Computed values

GdRh in Pm-3m
functional: r2SCAN+rVV10
formation energy: -0.78 eV/atom
measured: formation enthalpy = -140 kJ/mol (298 K, high temperature calorimetry)

ErAu in Pm-3m
functional: PBE+D3
formation energy: -0.88 eV/atom

cesium hexafluorohafnate in P-3m1
functional: optB88-vdW
formation energy: -3.67 eV/atom

rock-salt RbI in Fm-3m, on the r2SCAN+rVV10 structure
functional: r2SCAN+rVV10 with independent particles and G0W0's gap, where absorption reaches 1 per μm
calculated optical gap: 6.52 eV
measured: band gap = 6.15 eV (NaCl structure)

CdCl2-type cobalt(II) chloride
functional: LDA
lattice constant a: 3.354 Å
lattice constant c: 16.713 Å
measured: a = 3.544 Å (CdCl2 type)

zinc diarsenide in P2_1/c, at the r²SCAN equilibrium geometry
functional: B3LYP
calculated band gap: 1.27 eV
measured: band gap = 1.05 eV (monoclinic, exciton optical spectroscopy)

B2 YIr
functional: LAK
remark: in its own antiferromagnetic order
net magnetic moment: 0.00 μB/atom

Ag2MoI4O14 in C2/c
functional: PBE
formation energy: -0.58 eV/atom